r2SCAN meta-GGA gives ordered Mo0.5W0.5GeSi in C2/m, #12 a volume of 14 Å³/atom.

HSE06 hybrid DFT predicts that MnTiF6 in Fm-3m, #225 (uniaxially strained by +2% along [111]) has a volume of 16 Å³/atom.

EAM (force field) predicts that PtCuAl in Imm2, #44 (remark: doubtful: it relaxed to a cell whose proportions differ from the given one's by over 8%) has a volume of 14 Å³/atom.

HSE06 hybrid DFT gives Mg4PdSn in I422 a volume of 21 Å³/atom.

SG4 predicts that V2WRu in Fm-3m, #225 (under 3 GPa) has a volume of 14 Å³/atom.

r2SCAN+SOC gives Ti4C2PS in P-6m2, #187 a volume of 13 Å³/atom.

PET-OMat-S (machine-learned potential) gives D019 Fe3Sn in P6_3/mmc, #194 (uniaxially strained by -0.5% along [1-100]) a volume of 14 Å³/atom. Experiment gives unstrained Fe3Sn (P63/mmc) a volume of 13.98 Å³/atom (diffraction).

PET-OMat-S (machine-learned potential) predicts that NaMgSb in P4/nmm, #129 has a volume of 28 Å³/atom. In the lab, it shows a volume of 27.57 Å³/atom (diffraction).